Q: What does PBEsol give for La<sub>3</sub>Cu (P4/mmm, no. 123)?
A: The density of states within about 0.4 eV of the Fermi level is 1.270 states/eV per atom.

Task: estimate the r2SCAN result for Mg<sub>4</sub>Hf<sub>2</sub>Zr<sub>2</sub>Cu<sub>3</sub>AgIn<sub>4</sub> (Cmm2, no. 35) (remark: doubtful).
Answer: density of states within about 0.4 eV of the Fermi level 0.429 states/eV per atom

Task: estimate the v2-sregTM result for the Mg<sub>2</sub>La<sub>3</sub>In<sub>4</sub> (110) surface (C2/m, no. 12) (t<sub>film</sub> = 9.0 Å).
Answer: work function 3.27 eV

Task: estimate the r2SCAN result for Sn2SSeTe2 (C2/m).
Answer: density of states within about 0.4 eV of the Fermi level 0.225 states/eV per atom

Q: What does r²SCAN+rVV10 give for FeBi<sub>2</sub>F<sub>8</sub> (C2/m, no. 12)?
A: The net moment is 0.36 μB per atom.

Q: What does PBEsol give for a neutral Sc vacancy (V<sub>Sc</sub>) in Y<sub>5</sub>ScAl<sub>4</sub> (P4/mmm, no. 123) (40 atoms per supercell)?
A: The density of states within about 0.4 eV of the Fermi level is 0.743 states/eV per atom.

Q: What does HSE06 give for KScSeTe (R3m, no. 160)?
A: The calculated band gap is 1.70 eV.

Q: What does PET-OMat-S (machine-learned potential) give for Hf<sub>2</sub>PSe (R3m, no. 160)?
A: The energy of formation is -1.17 eV per atom.

Task: estimate the r²SCAN-L result for a neutral C interstitial (C<sub>i</sub>) in Ta<sub>3</sub>Nb<sub>2</sub>TiC<sub>6</sub> (P1, no. 1) (24 atoms per supercell).
Answer: density of states within about 0.4 eV of the Fermi level 0.321 states/eV per atom

Q: What does PBEsol give for a neutral Mo vacancy (Vac<sub>Mo</sub>) in V<sub>2</sub>MoB<sub>6</sub> (P6/mmm, no. 191) (vs. pure elements, 54 atoms/cell)?
A: The defect formation energy is 0.85 eV.

Task: estimate the HSE06 result for a neutral Hf vacancy (V<sub>Hf</sub>) in Ba<sub>3</sub>YHf<sub>2</sub>O<sub>9</sub> (P-3m1, no. 164) (30 atoms per supercell).
Answer: density of states within about 0.4 eV of the Fermi level 0.749 states/eV per atom

Task: estimate the HSE06 result for a neutral Al vacancy (V<sub>Al</sub>) in AuCu<sub>3</sub>Al<sub>2</sub> (C2/c, no. 15) (48 atoms per supercell).
Answer: density of states within about 0.4 eV of the Fermi level 0.195 states/eV per atom

Q: What does r2SCAN give for the RhAsS (001) surface (P2<sub>1</sub>3, no. 198) (t<sub>film</sub> = 11.5 Å)?
A: The ionization potential is 5.17 eV.

Q: What does r²SCANh give for a Se-on-Br substitution (Se<sub>Br</sub>) (site 2 of 3) in CuFeBr<sub>3</sub>I (P1, no. 1) (substitution level 1/12)?
A: The largest spin moment on one atom is 3.887 μB.

Task: estimate the HSE06 result for a neutral P-on-Ga antisite (P<sub>Ga</sub>) (site 3 of 3) in In<sub>3</sub>Ga<sub>3</sub>P<sub>2</sub>As<sub>4</sub> (P3m1, no. 156) (48 atoms per supercell).
Answer: calculated gap between filled and empty levels 0.000 eV

Task: estimate the SCAN+rVV10 result for a neutral Ta vacancy (V<sub>Ta</sub>) in Rb<sub>2</sub>TaSCl<sub>5</sub> (I4mm, no. 107) (vs. pure elements, 36 atoms/cell) (remark: doubtful: it includes the strain energy of another functional's geometry).
Answer: defect formation energy 7.06 eV

Q: What does HSE06 give for a Cd-on-Ag substitution (Cd<sub>Ag</sub>) in AgAl<sub>6</sub> (R-3m, no. 166) (substitution level 1/4)?
A: The density of states within about 0.4 eV of the Fermi level is 0.306 states/eV per atom.

Task: estimate the PBEsol result for Cs<sub>2</sub>CdNiF<sub>6</sub> (Fm-3m, no. 225) (remark: not the ground state).
Answer: lattice constant a 8.589 Å

Q: What does r2SCAN give for Ag<sub>5</sub>Cu<sub>2</sub> (C2/m, no. 12)?
A: The density of states within about 0.2 eV of the Fermi level is 0.256 states/eV per atom.

Q: What does PBEsol give for a neutral Pd vacancy (V<sub>Pd</sub>) (6-fold site) in Sr<sub>3</sub>Pd<sub>7</sub>In<sub>2</sub> (C2/m, no. 12) (36 atoms per supercell)?
A: The density of states within about 0.4 eV of the Fermi level is 0.441 states/eV per atom.

Task: estimate the PBEsol result for the Pb<sub>2</sub>SeTe (010) surface (C2/m, no. 12) (t<sub>film</sub> = 17.8 Å).
Answer: calculated band gap 0.63 eV
As measured, bulk PbSe0.5Te0.5 (alloy, Fm-3m) has a band gap of 0.3 eV (300 K, optical gap).

Q: What does vdW-DF3-opt1 give for a Pt-on-Se substitution (Pt<sub>Se</sub>) in β-GaSe (substitution level 1/16)?
A: The calculated widest gap near the Fermi level is 0.739 eV and the calculated gap between filled and empty levels is 0.739 eV.
When undoped GaSe (P63/mmc) is measured, the band gap is 1.98 eV (295 K, optical absorption).

Task: estimate the MACE-MPA-0+D3(BJ) (machine-learned potential) result for an As-on-Te substitution (As<sub>Te</sub>) in Ga<sub>4</sub>TeS<sub>3</sub> (P3m1, no. 156) (substitution level 1/4).
Answer: substitution energy 0.61 eV

Task: estimate the MACE-MPA-0 (machine-learned potential) result for the Ge<sub>2</sub>Si<sub>2</sub>C (010) surface (Cm, no. 8) (t<sub>film</sub> = 7.2 Å).
Answer: surface energy 0.96 J/m²

Task: estimate the r2SCAN result for the (100) surface of CsSrCl3 (P4/mbm) (7.8 Å film).
Answer: ionization potential 7.07 eV

Q: What does HSE06 give for a (010) film of AgIn5 (about 13 Å thick, with Pb for the outermost In) (remark: doubtful)?
A: The density of states within about 0.2 eV of the Fermi level is 0.398 states/eV per atom.

Q: What does SevenNet-0 (machine-learned potential) give for a neutral La-on-Au antisite (La<sub>Au</sub>) in BaLaAuTe<sub>3</sub> (Cmcm, no. 63) (vs. pure elements, 36 atoms/cell)?
A: The defect formation energy is -1.21 eV.

Task: estimate the WC result for Nb2BGe (P63/mmc).
Answer: density of states within about 0.4 eV of the Fermi level 0.462 states/eV per atom

Task: estimate the PBEsol result for the (010) surface of Cs2BaI4 (C2/m) (5.1 Å film).
Answer: electron affinity 2.01 eV

Q: What does LDA give for B2 YIn (Pm-3m)?
A: The density of states within about 0.4 eV of the Fermi level is 0.617 states/eV per atom.

Q: What does HISS give for the (11-20) surface of Ca2Mg2Cu (R-3m) (5.2 Å film)?
A: The density of states within about 0.2 eV of the Fermi level is 0.564 states/eV per atom.

Q: What does HSE06 give for the InGa<sub>2</sub>N<sub>2</sub>As (11-20) surface (P3m1, no. 156) (t<sub>film</sub> = 5.3 Å)?
A: The calculated band gap is 1.13 eV.